Computed values

HSE06 gives Ba2P2TeO9 in #2 a calculated least direct gap of 5.18 eV, a calculated band gap with spin-orbit coupling of 5.12 eV and a calculated least direct gap with spin-orbit coupling of 5.15 eV.
HSE06 gives C5H5F3N2O3 in #14 a calculated least direct gap of 4.55 eV and a calculated band gap with spin-orbit coupling of 4.53 eV.
GW (G0W0 from HSE06) predicts that ordered Mg0.2Hg0.8Te in #119 has a calculated least direct gap of 0.66 eV, a quasiparticle weight at valence top of 0.74 and a quasiparticle weight at conduction bottom of 0.76.
Experiment gives MgMoO4 (C2/m) an optical gap of 4.97 eV (the energy at which the edge's Urbach tails converge, from 100 to 500 K, by optical absorption, on a single crystal). GW (G0W0 from r2SCAN) predicts that wolframite-type magnesium molybdate in #13 has a calculated least direct gap of 4.35 eV, a quasiparticle weight at valence top of 0.74, a quasiparticle weight at conduction bottom of 0.78, a calculated band gap with spin-orbit coupling of 4.35 eV and a calculated least direct gap with spin-orbit coupling of 4.35 eV.
HSE06 predicts that TlGd(PO4)2 in #119 has a calculated least direct gap of 3.43 eV and a calculated band gap with spin-orbit coupling of 3.45 eV.
HSE06 gives ordered AgI0.8Cl0.2 in #160 a calculated least direct gap of 2.21 eV, a calculated band gap with spin-orbit coupling of 1.94 eV and a calculated least direct gap with spin-orbit coupling of 1.94 eV.
HSE06 gives C4H12CuN10O2 in P21/c a calculated least direct gap of 4.25 eV.
HSE06 predicts that Rb2NiHCl6 in #12 has a calculated least direct gap of 2.04 eV.
In experiments on CsSn0.5Ge0.5Br3 (alloy, Pm-3m), the band gap is 1.9 eV (diffuse reflectance). HSE06 predicts that ordered CsSn0.5Ge0.5Br3 in #225 has a calculated least direct gap of 0.78 eV, a calculated band gap with spin-orbit coupling of 0.50 eV and a calculated least direct gap with spin-orbit coupling of 0.50 eV.
r²SCAN predicts that Hf2ON2 in #1 has a calculated least direct gap of 1.73 eV and a calculated band gap with spin-orbit coupling of 1.41 eV.
HSE06 gives Rb2PdBrCl3 in #38 a calculated least direct gap of 2.92 eV and a calculated band gap with spin-orbit coupling of 2.85 eV.
HSE06 predicts that K2InSi4O10(OH) in #11 has a calculated least direct gap of 6.05 eV and a calculated band gap with spin-orbit coupling of 6.00 eV.
HSE06 gives C17H18ClNO in #2 a calculated least direct gap of 4.21 eV and a calculated band gap with spin-orbit coupling of 4.17 eV.
HSE06 predicts that BaNdFe2O5 in #123 (remark: 4f levels left out) has a calculated least direct gap of 1.62 eV.
HSE06 predicts that LiAsSeS in Pm has a calculated least direct gap of 0.55 eV, a calculated band gap with spin-orbit coupling of 0.40 eV and a calculated least direct gap with spin-orbit coupling of 0.40 eV.
In experiments on FeIn2S4 (alloy, Fd-3m), the band gap is 1.38 eV (300 K, optical transmission). HSE06 predicts that iron thioindate (FeIn2S4) in #121 has a calculated least direct gap of 2.20 eV.
r2SCAN+rVV10 predicts that Cs3Dy2YTe6 in C2/m (remark: 4f levels left out) has a calculated least direct gap of 2.12 eV, a calculated band gap with spin-orbit coupling of 1.23 eV and a calculated least direct gap with spin-orbit coupling of 1.99 eV.
HSE06 gives C9H9Cl2N3O3S in P-1 a calculated least direct gap of 5.03 eV and a calculated band gap with spin-orbit coupling of 5.00 eV.
HSE06 predicts that CoMoSeO6 in P21212 has a calculated least direct gap of 4.03 eV.
GW (G0W0 from r2SCAN) predicts that ordered CaZr0.5Ti0.5O3 in #14 has a calculated least direct gap of 5.05 eV, a quasiparticle weight at valence top of 0.76, a quasiparticle weight at conduction bottom of 0.76, a calculated band gap with spin-orbit coupling of 5.03 eV and a calculated least direct gap with spin-orbit coupling of 5.03 eV.
HSE06 gives Yb4OCl6 in #186 a calculated least direct gap of 3.04 eV, a calculated band gap with spin-orbit coupling of 2.41 eV and a calculated least direct gap with spin-orbit coupling of 2.41 eV.
HSE06 gives C30H32N2O8 in #2 a calculated least direct gap of 3.08 eV and a calculated band gap with spin-orbit coupling of 3.06 eV.
GW (G0W0 from r2SCAN) gives Sr3Be2O5 in #14 a calculated least direct gap of 6.54 eV, a quasiparticle weight at valence top of 0.78, a quasiparticle weight at conduction bottom of 0.86, a calculated band gap with spin-orbit coupling of 6.45 eV and a calculated least direct gap with spin-orbit coupling of 6.53 eV.
HSE06 gives MgN2I2 in C2/m a calculated least direct gap of 5.06 eV, a calculated band gap with spin-orbit coupling of 4.18 eV and a calculated least direct gap with spin-orbit coupling of 4.82 eV.